Simulation summary

r²SCAN predicts that UPdSn (space group F-43m) has a formation enthalpy of -0.52 eV per atom. r²SCAN gives Cu3AuP4N8 (space group P-4) a shear modulus G of 89 GPa and a Young's modulus E of 233 GPa. r²SCAN gives Lu7Pt16Cu7BeZn (space group Imm2) a K0 of 173 GPa. r²SCAN predicts that the (100) surface of Ni2B (space group Fm-3m) (no spin) has a work function φ of 5.44 eV. r²SCAN predicts that Hf₁₂Re₅Os₄Au₅ intermetallic (space group C2/m, #12) has a volume of 18.2 A^3/atom. r2SCANh predicts that CuMg₂₃Cd₇GaO₃₂ (space group Cm, #8) has a computed bandgap energy of 1.69 eV. r²SCAN gives the (211) face of TiTc intermetallic (space group Pm-3m, #221) a surface formation energy of 2.84 J/m2. r²SCAN gives iron manganese germanide (Fe₂MnGe) (space group P4/mmm, #123) a net magnetization of 1.85 μB per atom. Experiment gives Fe2MnGe (hexagonal DO19, P63/mmc) a saturation moment per atom of 1.212 μB (5 K, vibrating sample magnetometry). r²SCAN predicts that Mg₂BeGa₄Al₂Te₁₂ (space group C2, #5) has a formation enthalpy of -0.57 eV per atom. r²SCAN gives tungsten rhenium carbide (WRe₃C₂) (space group P-6m2, #187) a net magnetization of 0.00 μB per atom. r²SCAN gives TiTaW₃Cd intermetallic (space group P4/nmm, #129) a weighted surface energy of the Wulff shape of 1.50 J/m2, a relative area of the most exposed facet family in the Wulff construction of 62 %, a Wulff shape flatness of 3.25, an elongation of the equilibrium crystal habit of 1, a sphericity of the Wulff shape of 0.73 and a formation energy of a 5 nm nanoparticle of 0.201 eV per atom. r²SCAN gives Cm₃TaO₇ (space group Ama2, #40) a shear modulus G of 74 GPa and a Young's modulus E of 187 GPa. r2SCAN+U predicts that BaCu2O4 (space group Fmmm) has a shear modulus G of 29 GPa and a Young's modulus E of 76 GPa. r2SCANh predicts that titanium tin molybdenum oxide (Ti₁₅Sn₄MoO₄₀) (space group P1, #1) has a formation enthalpy of -2.97 eV per atom. r2SCAN+U predicts that iron chromium tungsten oxide (FeCrWO₆) (space group P4₂nm, #102) has an O₂ evolution overvoltage of 0.79 V, a ΔG(OH* → O*) of 1.29 eV and an OH adsorption free energy of 1.07 eV. optB86b-vdW gives tetradymite-type Sb2Te2Se (space group R-3m) a density ρ of 6.22 g/cm^3 and a decomposition energy (negative if stable) of -10 meV atom⁻¹. r²SCAN predicts that Ag₂Hg₂SiSe₃S₂ (space group C2, #5) has a formation enthalpy of -0.32 eV per atom. r²SCAN predicts that a neutral Ag vacancy in Na3Li4SrAg2Mg2Te8 (space group C2/m) has a change in total supercell magnetisation on introducing a vacancy of 0.00 μ_B. r²SCAN predicts that gallium hafnium nitride (GaHfN₂) (space group P3m1, #156) has a shear modulus G of 68 GPa and a Young's modulus E of 181 GPa. r2SCAN+rVV10 predicts that the (11-20) surface of CaInPTe (space group P63mc) has a surface formation energy of 0.53 J/m2. r²SCAN predicts that 6H-Ba₃CeIr₂O₉ has a volume of 14.8 A^3/atom. DD-RSH-CAM gives Pb₂Sb₃O₉Br (space group P-3, #147) a computed fundamental gap at the DD-RSH-CAM level of 3.86 eV. r²SCAN predicts that Pt₁₅TcPS₁₅ (space group P1, #1) has a K0 of 158 GPa. HSE predicts that AuAl₃₆B₁₁N₄₈ (space group P1, #1) has a bandgap calculated with spin–orbit coupling (SOC) of 1.29 eV. r²SCAN predicts that hafnium gold carbide (Hf₂AuC) (space group P4/nmm, #129) has a net magnetization of 0.00 μB per atom. r²SCAN gives a neutral oxygen-site vacancy (v_O) in Magnéli phase V₈O₁₅ (oxygen chemical potential at its upper limit) a formation energy of 3.29 eV. r²SCAN predicts that SrZrVGeO (space group P4/nmm) has a formation enthalpy of -1.50 eV per atom. r²SCAN predicts that hafnium zinc nitride (Hf₄ZnN₂) (space group Cmcm, #63) has a K0 of 192 GPa. r2SCAN+U+rVV10 predicts that Cu3Ta2O8 (space group P-1) has a max. atomic moment of 0.72 μ_B, a μ0M of 0.00 T and an E(lowest non-FM order) − E(FM) of -6 meV per magnetic atom. HSE gives Ba₇Sr₆Cd(O₂)₁₄ (space group P-1, #2) a computed bandgap energy of 4.50 eV. r²SCAN predicts that hydrogen at an interstitial site (Hᵢ) in samarium dysprosium aluminum oxide (SmDyAl₂O₆) (space group Pmn2₁, #31) (remark: 4f moments left out) has a binding energy (BE) of one additional H atom of -3.49 eV, a volume change on inserting one H atom of 4.0 Å^3 and a change in total cell magnetisation on addition of one hydrogen atom of 1 μ_B. r²SCAN gives the (10-11) face of Y₆Ni₂₃ intermetallic (space group P3m1, #156) a surface formation energy of 1.87 J/m2.